Computed values

Sr2Ir2AlSi in P4mm, #99 (-4.5% biaxial strain in the (001) plane, other dimensions held) was studied in TM, where its near-Fermi-level density of states (DOS, window half-width ≈ 0.2 eV) equals 0.623 states/eV per atom, its E(ε) − E(0) equals 68.71 meV per atom and its avg. in-plane stress (+ = tension) equals -11.26 GPa.
Within optB88-vdW, ZrSi2-type HfGe2 (-4.5% biaxial strain in the (010) plane) is found to have an atomic volume of 17.7 Å³/atom. As measured, unstrained HfGe2 (Cmcm) has a volume of 18.03 Å³/atom (diffraction).
Hf2IrPtCu2Al2 in P-4m2, #115 was studied in PBEsol, where its ΔHf equals -0.69 eV per atom.
YScZn2Ga2 in P-3m1, #164 was studied in HSE06, where its computed band gap equals 0.00 eV.
Within GFN1-xTB (tight binding), WIr7 in Fm-3m, #225 is found to have an atomic volume of 15.3 Å³/atom.
L12 TiPd3 in Pm-3m, #221 (+1.5% biaxial strain in the (111) plane, other dimensions held) was studied in AM05, where its computed band gap equals 0.00 eV.
BaScAuTe3 in Cmcm, #63 was studied in MACE-MPA-0 (machine-learned potential) (remark: without LO-TO splitting), where its highest Γ-point phonon frequency equals 182 1/cm.
ReFe2In in Fm-3m, #225 was studied in v2-sregTM, where its net magnetic moment μ equals 0.59 μ_B/atom.
ordered Hf1.25Zr0.75O in Cm, #8 was studied in SevenNet-0 (machine-learned potential), where its atomic volume equals 15.8 Å³/atom.
Within HSE06, Zr2WC2 in R3m, #160 (on the lattice of Ti2WC2) is found to have a computed band gap of 0.00 eV.
Within GFN1-xTB (tight binding), ordered Sn0.2Ge0.8 in R3m, #160 (+1.6% uniaxial strain along [0001]) is found to have an atomic volume of 26.0 Å³/atom.
Within r2SCAN+D3(BJ)-ATM, CsSbCl6 in R-3, #148 is found to have a static k value of 5.4.
Zr2VC3 in P4/mmm, #123 was studied in PET-OMat-S (machine-learned potential), where its softest optical mode frequency at q = 0 (negative if unstable) equals 100.1 1/cm.
Within HSE06, NiGaAl in F-43m, #216 is found to have a bulk modulus K of 120 GPa.
Within r2SCAN, SrMgNH in R3m, #160 is found to have an atomic volume of 15.3 Å³/atom.
Within mBEEF, ordered In0.25Al0.75Sb in I-42m, #121 is found to have a computed Eg (direct) of 1.468 eV.
LiSr2AgO4 in P4/mmm was studied in optB86b-vdW, where its atomic volume equals 13.9 Å³/atom.
Within HSEsol, Cu2TiBr6 in R-3 is found to have a computed Eg (direct) of 1.648 eV.
Cs2ScAlTe4 in C2 (+2% biaxial strain in the (001) plane) was studied in LDA, where its E(ε) − E(0) equals 2.542 meV per atom and its avg. in-plane stress (+ = tension) equals 0.534 GPa.
Within LAK, CrTiSi3C5 in P3m1, #156 is found to have an atomic volume of 11.3 Å³/atom.
Cs2Al2As2S in C2/m, #12 (at 2 GPa) was studied in PBEsol, where its atomic volume equals 27.0 Å³/atom.
alpha-W2C in P-3m1, #164 was studied in BEEF-vdW, where its computed band gap equals 0.00 eV. When W2C (hexagonal) is measured, the band gap is 0 eV (a metal, no gap).
BaBi in P-6m2, #187 was studied in PET-OMAD-S (machine-learned potential), where its Voigt–Reuss–Hill shear modulus equals 13.94 GPa, its aggregate Young's modulus Y (VRH) equals 35.46 GPa, its single-crystal elastic constant C11 equals 41.41 GPa, its single-crystal elastic constant C12 equals 23.24 GPa, its single-crystal elastic constant C13 equals 11.71 GPa and its single-crystal elastic constant C33 equals 57.03 GPa.
Cd3Zn4Te7 in R3m, #160 was studied in HSEsol+SOC, where its computed Eg (direct) equals 1.373 eV.